{"compound": "hcp technetium", "method": "DFT-LDA", "aggregate shear modulus [GPa]": 157, "Young's modulus of a randomly oriented polycrystal [GPa]": 408, "ν (polycrystalline)": 0.302, "second-order elastic constant C11 [GPa]": 555, "second-order elastic constant C12 [GPa]": 260, "second-order elastic constant C13 [GPa]": 210, "experiment": "shear modulus = 123 GPa (hcp, polycrystal, 298 K), Young's modulus = 322 GPa (hcp, polycrystal, 298 K), Poisson's ratio = 0.316 (hcp, polycrystal, 78 K)"}
{"compound": "BIBO (bismuth triborate)", "method": "revPBE+D3", "aggregate shear modulus [GPa]": 32.2, "Young's modulus of a randomly oriented polycrystal [GPa]": 78.8, "ν (polycrystalline)": 0.224, "second-order elastic constant C11 [GPa]": 223, "second-order elastic constant C12 [GPa]": 62.3, "second-order elastic constant C13 [GPa]": 66.7}
{"compound": "hcp gadolinium", "space_group": "P6_3/mmc, #194", "method": "r2SCAN meta-GGA", "aggregate shear modulus [GPa]": 25.5, "Young's modulus of a randomly oriented polycrystal [GPa]": 62.5, "ν (polycrystalline)": 0.225, "second-order elastic constant C11 [GPa]": 75.9, "second-order elastic constant C12 [GPa]": 26.3, "second-order elastic constant C13 [GPa]": 14.6, "experiment": "shear modulus = 22.2 GPa (hcp), Young's modulus = 56.2 GPa (low reliability), Poisson's ratio = 0.259 (polycrystal, 295 K), C11 = 66.7 GPa (α, hcp, single crystal, 298 K, adiabatic), C12 = 24.99 GPa (hexagonal, single crystal, 298 K), C13 = 20.73 GPa (single crystal, 300 K)"}
{"compound": "tetragonal CsPb2Br5", "method": "rVV10", "aggregate shear modulus [GPa]": 10.8, "Young's modulus of a randomly oriented polycrystal [GPa]": 27.4, "ν (polycrystalline)": 0.273, "second-order elastic constant C11 [GPa]": 39.1, "second-order elastic constant C12 [GPa]": 23.9, "second-order elastic constant C13 [GPa]": 11.6}
{"compound": "calcium magnesium metasilicate diopside", "method": "BLYP", "aggregate shear modulus [GPa]": 59.3, "Young's modulus of a randomly oriented polycrystal [GPa]": 146, "ν (polycrystalline)": 0.229, "second-order elastic constant C11 [GPa]": 168, "second-order elastic constant C12 [GPa]": 53.7, "second-order elastic constant C13 [GPa]": 44.8, "experiment": "shear modulus = 63.7 GPa (diopside), Young's modulus = 170 GPa (diopside, sintered bioceramic), Poisson's ratio = 0.26 (diopside)"}
{"compound": "sodium bromate", "space_group": "P2_13, #198", "method": "HSE06 hybrid DFT", "aggregate shear modulus [GPa]": 16.8, "Young's modulus of a randomly oriented polycrystal [GPa]": 41.9, "ν (polycrystalline)": 0.243, "second-order elastic constant C11 [GPa]": 51.2, "second-order elastic constant C12 [GPa]": 15.1, "second-order elastic constant C13 [GPa]": 15.1, "experiment": "shear modulus = 16.68 GPa (cubic, single crystal, 298 K, Hill average of single-crystal constants, adiabatic, ultrasonic pulse), Poisson's ratio = 0.263 (cubic, single crystal, 300 K, Hill average of single-crystal constants, adiabatic, ultrasonic pulse), C11 = 55.7 GPa (single crystal, 298 K, ultrasonic), C12 = 19.8 GPa (77 K, ultrasonic pulse superposition)"}
{"compound": "γ'-molybdenum monocarbide", "method": "PBE+D3", "aggregate shear modulus [GPa]": 143, "Young's modulus of a randomly oriented polycrystal [GPa]": 378, "ν (polycrystalline)": 0.320, "second-order elastic constant C11 [GPa]": 524, "second-order elastic constant C12 [GPa]": 170, "second-order elastic constant C13 [GPa]": 330, "experiment": "MoC (hexagonal): Poisson's ratio = 0.204"}
{"compound": "rutile MgF2", "space_group": "P42/mnm", "method": "DFT (PBEsol)", "aggregate shear modulus [GPa]": 50.6, "Young's modulus of a randomly oriented polycrystal [GPa]": 129, "ν (polycrystalline)": 0.280, "second-order elastic constant C11 [GPa]": 133, "second-order elastic constant C12 [GPa]": 87.8, "second-order elastic constant C13 [GPa]": 62.1, "experiment": "shear modulus = 53.9 GPa, Young's modulus = 138 GPa (298 K), Poisson's ratio = 0.271 (tetragonal), C11 = 137 GPa (tetragonal, single crystal, 298 K), C12 = 90 GPa (298 K, ultrasonic pulse superposition), C13 = 62.9 GPa (sellaite, single crystal)"}
{"compound": "dhcp La", "space_group": "P63/mmc", "method": "PBE0", "aggregate shear modulus [GPa]": 15.0, "Young's modulus of a randomly oriented polycrystal [GPa]": 37.5, "ν (polycrystalline)": 0.254, "second-order elastic constant C11 [GPa]": 48.0, "second-order elastic constant C12 [GPa]": 17.4, "second-order elastic constant C13 [GPa]": 12.0, "experiment": "shear modulus = 14.3 GPa (α, 298 K), Young's modulus = 36.6 GPa (α, dhcp), Poisson's ratio = 0.288 (A3 (hexagonal))"}
{"compound": "FeGe(OH)6", "space_group": "P1", "method": "HSE06+D3", "remark": "D3 may have made this false", "aggregate shear modulus [GPa]": 55.5, "Young's modulus of a randomly oriented polycrystal [GPa]": 138, "ν (polycrystalline)": 0.242}
{"compound": "rhombohedral bismuth telluride", "method": "r2SCAN meta-GGA", "aggregate shear modulus [GPa]": 13.2, "Young's modulus of a randomly oriented polycrystal [GPa]": 32.3, "ν (polycrystalline)": 0.228, "second-order elastic constant C11 [GPa]": 61.5, "second-order elastic constant C12 [GPa]": 15.9, "second-order elastic constant C13 [GPa]": 10.1, "experiment": "shear modulus = 18 GPa (polycrystal, 300 K, resonant ultrasound), Young's modulus = 32.4 GPa (single crystal, bulk, nanoindentation), C11 = 68.47 GPa (single crystal, 300 K, sound velocity), C12 = 21.77 GPa (single crystal, 300 K), C13 = 27 GPa (280 K, ultrasound)"}
{"compound": "hcp holmium", "space_group": "P6_3/mmc, #194", "method": "vdW-DF-cx", "aggregate shear modulus [GPa]": 27.7, "Young's modulus of a randomly oriented polycrystal [GPa]": 68.6, "ν (polycrystalline)": 0.240, "second-order elastic constant C11 [GPa]": 76.3, "second-order elastic constant C12 [GPa]": 21.4, "second-order elastic constant C13 [GPa]": 27.6, "experiment": "shear modulus = 26.3 GPa (CRC handbook value), Young's modulus = 67.1 GPa (hcp), Poisson's ratio = 0.237 (hcp), C11 = 76.5 GPa (hexagonal, single crystal, 298 K), C12 = 25.6 GPa (single crystal), C13 = 20.72 GPa (α, hcp, single crystal, 300 K, adiabatic)"}
{"compound": "c-hafnium(IV) nitride", "method": "optB86b-vdW", "aggregate shear modulus [GPa]": 143, "Young's modulus of a randomly oriented polycrystal [GPa]": 361, "ν (polycrystalline)": 0.258, "second-order elastic constant C11 [GPa]": 454, "second-order elastic constant C12 [GPa]": 146, "second-order elastic constant C13 [GPa]": 146}
{"compound": "B1 lithium chloride", "method": "HSEsol", "aggregate shear modulus [GPa]": 24.7, "Young's modulus of a randomly oriented polycrystal [GPa]": 60.5, "ν (polycrystalline)": 0.223, "second-order elastic constant C11 [GPa]": 65.0, "second-order elastic constant C12 [GPa]": 22.2, "second-order elastic constant C13 [GPa]": 22.2, "experiment": "shear modulus = 20.04 GPa (rock salt, 300 K, Hill average of single-crystal constants, ultrasonic pulse), Young's modulus = 47.97 GPa (NaCl structure, polycrystal, 298 K, Voigt-Reuss-Hill average of single-crystal constants, from single-crystal elastic constants), Poisson's ratio = 0.245 (298 K), C11 = 49.4 GPa (300 K), C12 = 22.8 GPa (rock-salt, single crystal, 298 K)"}
{"compound": "rock-salt europium monoxide", "method": "r²SCAN+rVV10", "aggregate shear modulus [GPa]": 67.6, "Young's modulus of a randomly oriented polycrystal [GPa]": 168, "ν (polycrystalline)": 0.245, "second-order elastic constant C11 [GPa]": 232, "second-order elastic constant C12 [GPa]": 49.4, "second-order elastic constant C13 [GPa]": 49.4, "experiment": "C11 = 192 GPa (78 K), C12 = 42.5 GPa (78 K)"}
{"compound": "hexagonal gallium nitride", "method": "PBE+D3", "aggregate shear modulus [GPa]": 105, "Young's modulus of a randomly oriented polycrystal [GPa]": 264, "ν (polycrystalline)": 0.257, "second-order elastic constant C11 [GPa]": 334, "second-order elastic constant C12 [GPa]": 122, "second-order elastic constant C13 [GPa]": 87.0, "experiment": "shear modulus = 123 GPa (isotropic average of measured elastic constants), Young's modulus = 320 GPa, Poisson's ratio = 0.23 (biaxial strain, survey of literature data, x-ray lattice strain), C11 = 390 GPa (298 K), C12 = 145 GPa (single crystal, 300 K), C13 = 106 GPa (wurtzite, single crystal, bulk)"}
{"compound": "Ca3Fe2Si3O12", "space_group": "Ia-3d", "method": "PBE+D3", "aggregate shear modulus [GPa]": 78.4, "Young's modulus of a randomly oriented polycrystal [GPa]": 199, "ν (polycrystalline)": 0.267, "second-order elastic constant C11 [GPa]": 256, "second-order elastic constant C12 [GPa]": 85.5, "second-order elastic constant C13 [GPa]": 85.5, "experiment": "shear modulus = 90 GPa (andradite garnet), C11 = 289 GPa (andradite, garnet, single crystal, 298 K, 96 mol% andradite), C12 = 92 GPa (andradite, garnet, single crystal, 298 K, 96 mol% andradite)"}
{"compound": "wulfenite (PbMoO4)", "space_group": "I41/a", "method": "HSE06 hybrid DFT", "aggregate shear modulus [GPa]": 23.4, "Young's modulus of a randomly oriented polycrystal [GPa]": 63.2, "ν (polycrystalline)": 0.350, "second-order elastic constant C11 [GPa]": 104, "second-order elastic constant C12 [GPa]": 65.3, "second-order elastic constant C13 [GPa]": 50.9, "experiment": "shear modulus = 25 GPa (wulfenite, single crystal, 298 K, isotropic average), Young's modulus = 66 GPa, Poisson's ratio = 0.348 (298 K, Hill average from single-crystal elastic constants, ultrasonic pulse), C11 = 109 GPa (ultrasound velocities), C12 = 68.3 GPa (single crystal), C13 = 52.8 GPa (experiment of Coquin 1971)"}
{"compound": "galena (lead(II) sulfide)", "space_group": "Fm-3m, #225", "method": "RPBE", "aggregate shear modulus [GPa]": 28.2, "Young's modulus of a randomly oriented polycrystal [GPa]": 70.5, "ν (polycrystalline)": 0.251, "second-order elastic constant C11 [GPa]": 109, "second-order elastic constant C12 [GPa]": 16.6, "second-order elastic constant C13 [GPa]": 16.6, "experiment": "shear modulus = 31.9 GPa (galena, single crystal, 298 K), Young's modulus = 70.2 GPa (rock salt, ultrasonic sound velocity), Poisson's ratio = 0.27 (polycrystal), C11 = 127 GPa (rock salt, 300 K), C12 = 29.8 GPa (galena, single crystal, 298 K)"}
{"compound": "scheelite-type calcium molybdate", "space_group": "I4_1/a, #88", "method": "r²SCAN+D4", "aggregate shear modulus [GPa]": 42.3, "Young's modulus of a randomly oriented polycrystal [GPa]": 109, "ν (polycrystalline)": 0.292, "second-order elastic constant C11 [GPa]": 157, "second-order elastic constant C12 [GPa]": 68.2, "second-order elastic constant C13 [GPa]": 51.1, "experiment": "shear modulus = 40 GPa, Young's modulus = 103 GPa, Poisson's ratio = 0.291 (293 K, Hill average from single-crystal elastic constants), C11 = 144 GPa (powellite, single crystal, 298 K), C12 = 66 GPa (tetragonal 4/m, single crystal), C13 = 44.8 GPa (single crystal, 293 K)"}
{"compound": "Nb2AlC MAX phase", "space_group": "P6_3/mmc, #194", "method": "HSE06 hybrid DFT", "aggregate shear modulus [GPa]": 124, "Young's modulus of a randomly oriented polycrystal [GPa]": 304, "ν (polycrystalline)": 0.225, "second-order elastic constant C11 [GPa]": 330, "second-order elastic constant C12 [GPa]": 98.7, "second-order elastic constant C13 [GPa]": 121, "experiment": "shear modulus = 117 GPa (polycrystal, ultrasonic speeds of sound), Young's modulus = 286 GPa, Poisson's ratio = 0.21"}
{"compound": "B4C", "space_group": "Cm", "method": "BLYP", "aggregate shear modulus [GPa]": 204, "Young's modulus of a randomly oriented polycrystal [GPa]": 471, "ν (polycrystalline)": 0.154, "experiment": "B4C (R-3m): shear modulus = 186 GPa (300 K); B4C (rhombohedral boron carbide, R-3m): Poisson's ratio = 0.173 (ceramic, 300 K, resonant ultrasound spectroscopy); B4C (rhombohedral, R-3m): Young's modulus = 448 GPa"}
{"compound": "alpha-calcium", "method": "vdW-DF-cx", "aggregate shear modulus [GPa]": 8.09, "Young's modulus of a randomly oriented polycrystal [GPa]": 21.0, "ν (polycrystalline)": 0.296, "second-order elastic constant C11 [GPa]": 22.3, "second-order elastic constant C12 [GPa]": 14.5, "second-order elastic constant C13 [GPa]": 14.5, "experiment": "shear modulus = 7.85 GPa (0 K), Young's modulus = 19.6 GPa (fcc, 300 K, annealed), Poisson's ratio = 0.31 (348 K), C11 = 27.8 GPa (inelastic neutron scattering), C12 = 18.2 GPa"}
{"compound": "NaTl-type LiIn", "method": "revPBE", "aggregate shear modulus [GPa]": 7.81, "Young's modulus of a randomly oriented polycrystal [GPa]": 21.5, "ν (polycrystalline)": 0.379, "second-order elastic constant C11 [GPa]": 30.8, "second-order elastic constant C12 [GPa]": 29.2, "second-order elastic constant C13 [GPa]": 29.2, "experiment": "C11 = 55.89 GPa (single crystal, 293 K, ultrasonic), C12 = 41.69 GPa (single crystal, 293 K, ultrasonic)"}
{"compound": "rock-salt lanthanum monotelluride", "method": "BEEF-vdW", "aggregate shear modulus [GPa]": 21.5, "Young's modulus of a randomly oriented polycrystal [GPa]": 56.7, "ν (polycrystalline)": 0.318, "second-order elastic constant C11 [GPa]": 134, "second-order elastic constant C12 [GPa]": 11.1, "second-order elastic constant C13 [GPa]": 11.1}
{"compound": "Nb2CAs MAX phase", "method": "r²SCAN+D3", "aggregate shear modulus [GPa]": 135, "Young's modulus of a randomly oriented polycrystal [GPa]": 336, "ν (polycrystalline)": 0.249, "second-order elastic constant C11 [GPa]": 360, "second-order elastic constant C12 [GPa]": 123, "second-order elastic constant C13 [GPa]": 167}
{"compound": "CrOCl", "space_group": "Pmmn", "method": "r2SCAN meta-GGA", "aggregate shear modulus [GPa]": 22.1, "Young's modulus of a randomly oriented polycrystal [GPa]": 55.1, "ν (polycrystalline)": 0.249, "second-order elastic constant C11 [GPa]": 184, "second-order elastic constant C12 [GPa]": 31.6, "second-order elastic constant C13 [GPa]": 7.3}
{"compound": "lead(II) fluoride", "space_group": "Fm-3m, #225", "method": "LAK", "aggregate shear modulus [GPa]": 23.8, "Young's modulus of a randomly oriented polycrystal [GPa]": 64.7, "ν (polycrystalline)": 0.357, "second-order elastic constant C11 [GPa]": 109, "second-order elastic constant C12 [GPa]": 58.5, "second-order elastic constant C13 [GPa]": 58.5, "experiment": "shear modulus = 22.7 GPa (β), Young's modulus = 60.6 GPa (β), Poisson's ratio = 0.333 (fluorite, single crystal, 300 K, Hill average of single-crystal constants, ultrasonic pulse), C11 = 88.8 GPa (cubic, single crystal, 300 K), C12 = 47.2 GPa (fluorite, single crystal)"}
{"compound": "Rb2CuCl4", "space_group": "Cmce", "method": "r²SCAN+D4", "aggregate shear modulus [GPa]": 8.88, "Young's modulus of a randomly oriented polycrystal [GPa]": 23.1, "ν (polycrystalline)": 0.301, "second-order elastic constant C11 [GPa]": 46.5, "second-order elastic constant C12 [GPa]": 12.5, "second-order elastic constant C13 [GPa]": 12.5}
{"compound": "Hf2SnC MAX phase", "space_group": "P63/mmc", "method": "PBE0", "aggregate shear modulus [GPa]": 89.0, "Young's modulus of a randomly oriented polycrystal [GPa]": 223, "ν (polycrystalline)": 0.250, "second-order elastic constant C11 [GPa]": 248, "second-order elastic constant C12 [GPa]": 74.4, "second-order elastic constant C13 [GPa]": 109, "experiment": "Young's modulus = 237 GPa (211 MAX phase)"}
{"compound": "Ni3Sn4", "space_group": "C2/m, #12", "method": "vdW-DF-cx", "aggregate shear modulus [GPa]": 53.4, "Young's modulus of a randomly oriented polycrystal [GPa]": 138, "ν (polycrystalline)": 0.294, "second-order elastic constant C11 [GPa]": 197, "second-order elastic constant C12 [GPa]": 74.1, "second-order elastic constant C13 [GPa]": 69.1, "experiment": "shear modulus = 50 GPa (293 K, from Young's modulus and Poisson's ratio measured in compression), Young's modulus = 133 GPa, Poisson's ratio = 0.33 (static compression test)"}
{"compound": "rutile germania", "space_group": "P4_2/mnm, #136", "method": "PBE+D3", "aggregate shear modulus [GPa]": 127, "Young's modulus of a randomly oriented polycrystal [GPa]": 319, "ν (polycrystalline)": 0.255, "second-order elastic constant C11 [GPa]": 274, "second-order elastic constant C12 [GPa]": 163, "second-order elastic constant C13 [GPa]": 157, "experiment": "shear modulus = 150.9 GPa (rutile, 293 K, Hill average of single-crystal elastic constants, ultrasonic pulse), Young's modulus = 378 GPa (tetragonal, isotropic average), Poisson's ratio = 0.26 (tetragonal, isotropic average), C11 = 337.2 GPa (single crystal, ultrasonics), C12 = 188.2 GPa (rutile structure, 298 K), C13 = 187.4 GPa (single crystal, ultrasonics)"}